Comparing methods with experiment: band gap

CsVO3 (Pbcm). Measurements give 3.37 eV (optical gap, powder, indirect, Tauc plot), 3.4 eV (optical gap, approximate absorption edge) and 3.1 eV (powder, 295 K, diffuse reflectance). Calculations give 3.49 eV with DFT (r2SCAN), 10.32 eV with LC-ωPBE, on the r2SCAN structure, 2.98 eV with DFT (PBE), 3.10 eV with DFT (PBEsol) and 3.03 eV with DFT (LDA).

BiSI (Pnma). Experiment gives 1.5 eV (powder, room-temperature diffuse reflectance). Calculations give 2.43 eV with HSE06+D3, 2.17 eV with DFT (r2SCAN), 1.83 eV with PW91, 1.85 eV with DFT (PBE) and 2.42 eV with hybrid DFT (HSE06).

ScV6Sn6 (P6/mmm). In the lab it is 0 eV (metallic, no gap). Calculations give 0.00 eV with DFT (r2SCAN).

orthorhombic κ-Ga2O3. Experiment gives 4.9 eV (κ). Calculations give 2.48 eV with DFT (PBE), 4.28 eV with hybrid DFT (HSE06), 2.34 eV with DFT (PBEsol), 3.16 eV with DFT (r2SCAN) and 4.96 eV with GW (G0W0@r2SCAN).

CdCl2-type NiI2 (R-3m). Measurements give 1.25 eV (optical gap, charge-transfer gap) and 1.7 eV (charge-transfer gap). Calculations give 2.35 eV with hybrid DFT (HSE06), 0.00 eV with DFT (LDA), 0.40 eV with DFT (PBE), 0.10 eV with DFT (PBEsol) and 1.19 eV with DFT (r2SCAN).

Li2CoSnS4 (Pc). Measurements give 2.42 eV (monoclinic). Calculations give 3.03 eV with hybrid DFT (HSE06), 0.68 eV with DFT (PBE) and 1.53 eV with DFT (r2SCAN).

URu2Zn20 (Fd-3m). In the lab it is 0 eV (a metal, no gap). Calculations give 0.00 eV with DFT (r2SCAN).

δ-Ni2Si. In the lab it is 0 eV (metallic, no gap). Calculations give 0.00 eV with mBEEF, 0.00 eV with DFT (r2SCAN), 0.00 eV with hybrid DFT (HSE06), 0.00 eV with DFT (PBE) and 0.00 eV with DFT (PBEsol).